Computed values

compound; space group; method; volume [Å³ per atom]; lab value
Ba3Zn5; P63/mmc; DFT (r2SCAN); 27.6; -
C15H16O5; P-1; r2SCAN+rVV10; 8.6; -
C2H5O6P; P21/c; r2SCAN+rVV10; 9.4; volume 10.19 Å³/atom (diffraction)
LiNbIrIn; F-43m; DFT (r2SCAN); 15.9; -